Computed values

BaPd2P2 [P4/mmm] by PBEsol -> volume 19.9 Å³/atom
Zn3MoN4 [Pmn21] by r²SCAN -> volume 12.1 Å³/atom [experiment: volume 12.33 Å³/atom (295 K, diffraction)]
CsRbTlInO₄ [P2/m] by r2SCAN+D3(BJ) -> volume 16.7 Å³/atom
In₃Ga [I4/mmm] by PBEsol -> volume 23.6 Å³/atom
SnGe [P6₃mc], uniaxially strained by -1% along [0001] by r²SCAN -> volume 28.5 Å³/atom
Hf₃SnO₈ [P-43m] by r2SCAN-L -> volume 11.0 Å³/atom
AlGaS₃ [Cc] by PET-OMat-S+D3(BJ) (machine-learned potential) -> volume 21.1 Å³/atom
W₃Rh [Pm-3n] by r²SCAN -> volume 15.4 Å³/atom
TiZr₅C₃ [R3] by r2SCAN+SOC -> volume 16.8 Å³/atom
Cu₂Ga₂SeS₃ [C2] by r²SCAN -> volume 19.4 Å³/atom
YSc₅N₄ [C2/m] by r²SCAN -> volume 14.9 Å³/atom
BaCdCO3F2 [P63/m] by SevenNet-0 (machine-learned potential) -> volume 14.1 Å³/atom